Calculated properties

| crystal | space group | theory | formation energy [eV/atom] | observed |
|---|---|---|---|---|
| MgMo2O7 | No. 15 | r2SCAN+U | -2.2 | - |
| Ag3Au3Sn10P12 | No. 160 | r2SCAN+rVV10 | 0.0 | - |
| Mg2ScTaO6 | No. 146 | r2SCAN+U | -3.3 | - |
| TaSbO5 | No. 9 | HSE06 hybrid DFT | -2.1 | - |
| sphene (CaTiSiO5) | No. 15 | PBE0 | -3.2 | CaTiSiO5 (sphene): formation enthalpy = -2603.3 kJ/mol (298 K) |
| LiAlSiS4 | I222 | r2SCAN meta-GGA | -1.1 | - |
| Ga4OSe4 | No. 166 | r2SCAN meta-GGA | -0.9 | - |
| AlTa2O6 | No. 136 | r2SCAN meta-GGA | -3.1 | - |
| RbCu2SbSe4 | P3121 | r2SCAN meta-GGA | -0.5 | - |
| ZnPd3O7 | No. 2 | r2SCAN meta-GGA | -0.7 | - |
| LiMgPtAuSb2 | No. 25 | r2SCAN+rVV10 | -0.6 | - |
| ZnSc9N10 | No. 160 | r2SCAN meta-GGA | -1.9 | - |
| TiS2 | Cmce | rev-vdW-DF2 | -1.4 | TiS2 (P-3m1): formation enthalpy = -426.9 kJ/mol, or -1.475 eV/atom (powder, combustion calorimetry) |
| PmPt2B2C | No. 139 | r2SCAN meta-GGA | -0.7 | - |
| LiTiMoO4 | P4122 | r2SCAN+U | -2.6 | - |
| Rh5Si3 | No. 55 | DFT (PBEsol) | -0.8 | - |
| BeP2 | I41/a | r2SCAN meta-GGA | -0.4 | - |
| Cs2Au3 | No. 71 | r2SCAN+rVV10 | -0.3 | - |
| CsHgScTe3 | No. 63 | r2SCAN meta-GGA | -1.1 | - |
| CmVO4 | No. 14 | r2SCAN+U | -3.1 | - |
| MnTiSiO5 | P-1 | r2SCAN+U | -2.9 | - |
| FeGaF5 | No. 12 | r2SCAN+U | -2.7 | - |
| MnAlB4 | P6/mmm | r2SCAN meta-GGA | -0.2 | - |
| Zr2BN | No. 63 | r2SCAN meta-GGA | -1.4 | - |